DFT results

LaY2ScP4 (P2/m) by r²SCAN → elastic constant C44 68.8 GPa, elastic constant C55 70.2 GPa, elastic constant C66 57.9 GPa, elastic constant C15 -16.4 GPa, elastic constant C25 16.7 GPa, elastic constant C35 0.2 GPa
TlHgUBr6 (P-31c) by HSE06 → magnitude of the largest U magnetic moment within atomic spheres 1.22 Bohr magnetons
orthorhombic CoGa₃ (Cmcm) by r²SCAN → ΔE_f -0.1 eV per atom; vs experimental value: CoGa3 (P42/mnm): formation enthalpy = -118 kJ/mol, or -0.305 eV per atom (give or take 0.023, by high-temperature direct synthesis calorimetry)
ZrTeSe4 (P2/m) by r²SCAN+rVV10 → elastic constant C44 39.4 GPa, elastic constant C55 11.2 GPa, elastic constant C66 9.8 GPa, elastic constant C15 -0.2 GPa, elastic constant C25 -4.8 GPa, elastic constant C35 4.1 GPa